hybrid DFT (HSE06) gives a (001) slab of lithium uranium nitride LiUN2 [I4_1/amd, No. 141] (11.0 Å thin film) an ionization energy of 3.1 eV.

r2SCAN+SOC gives the (101) surface of TiNb2Ga2 [P4/mbm] (12.4 Å film) (remark: doubtful: it includes the strain energy of another functional's geometry) an E_surf of 2.4 J/m².

HSE03 predicts that a (100) slab of titanium ruthenium nickel germanide Ti2RuNiGe2 [Pmn2_1, No. 31] (5.7 Å thin film) (remark: doubtful: the cells may differ in a second way, such as a distortion that only some of them made, so their differences needn't come from the stated change) has a N(E) within ~0.2 eV of E_F of 0.380 states/eV per atom.

DFT (r2SCAN) predicts that Mg incorporated on the Ti sublattice in Ruddlesden–Popper Sr3Ti2O7 [I4/mmm, No. 139] (substituted fraction x = 1/8) has an energy of substitution of 6.7 eV.

DFT (r2SCAN) gives the titanium vanadium tungsten silicide TiVWSi6 [P2, No. 3] a lattice constant a of 4.619 Å, a b-axis lattice constant of 6.412 Å and a lattice parameter c of 4.639 Å.

DFT (r2SCAN) predicts that N incorporated on the O sublattice (site 1 of 4) in HfVSi2O7 [C2, No. 5] (substituted fraction x = 1/21) has a total spin moment m_s of the cell of 8 Bohr magnetons and a maximum spin magnetic moment on a single atom of 2.223 Bohr magnetons.

DFT-LDA predicts that SrAg2GeS4 [I222, No. 23] has an atomic volume of 21 A^3/atom.

HSE06+D3(BJ) gives a freestanding sheet of Sn4PtS9Se [Cm, No. 8] (1 ML) a calculated E_gap of 2.5 eV.

HSE12s gives a (11-20) slab of kotulskite (palladium monotelluride) [P6_3/mmc, No. 194] (12.5 Å thin film) a WF of 4.9 eV.

r2SCAN+SOC predicts that a neutral Ni-on-Ir antisite (next to 12 Ir) in Ir3Ni [P4/mmm] (32-atom cell, Ir-rich) (remark: doubtful: it includes the strain energy of another functional's geometry) has a formation energy E_f of 0.1 eV.

DFT (r2SCAN) predicts that MoRu4Al3 intermetallic [I4/mmm, No. 139] has a lattice constant a of 4.258 Å and a lattice parameter c of 12.04 Å.

hybrid DFT (HSE06) predicts that neutral In on the Na site in sodium cadmium indium sulfide NaCd2InS4 [I-42m, No. 121] (32 atoms per supercell, pure elements as reference) (remark: doubtful: it includes the strain energy of another functional's geometry) has a formation energy E_f of 2.6 eV.

DFT (PBEsol) gives the uranium iridium silicide UIrSi3 [I4mm, No. 107] a lattice constant a of 4.122 Å, a lattice parameter c of 9.697 Å, a D_calc of 10.37 g/cc, a mean NN distance of 2.467 Å and a shortest interatomic distance of 2.318 Å. Experiment gives it a = 4.172, c = 9.96 Å (tetragonal BaNiSn3-type, powder X-ray diffraction).

DFT (r2SCAN) gives Al incorporated on the Ge sublattice in Li2MgGeS4 [I-4, No. 82] (substituted fraction x = 1/5) a total spin moment m_s of the cell of 1 Bohr magnetons and a maximum spin magnetic moment on a single atom of 0.103 Bohr magnetons.

r2SCAN+D3(BJ) gives a neutral F vacancy in cesium sodium tungsten fluoride Cs2NaWF6 [Fm-3m, No. 225] (supercell size: 30 atoms) (remark: doubtful: the average over energy may be far from the value at the Fermi level itself, and can even change the other way) a N(E) within ~0.4 eV of E_F of 0.802 states/eV per atom.

r2SCAN+rVV10 predicts that Al incorporated on the Ge sublattice in Zr2TiGeO8 [P2, No. 3] (substituted fraction x = 1/4) has a total spin moment m_s of the cell of 1 Bohr magnetons and a maximum spin magnetic moment on a single atom of 0.374 Bohr magnetons.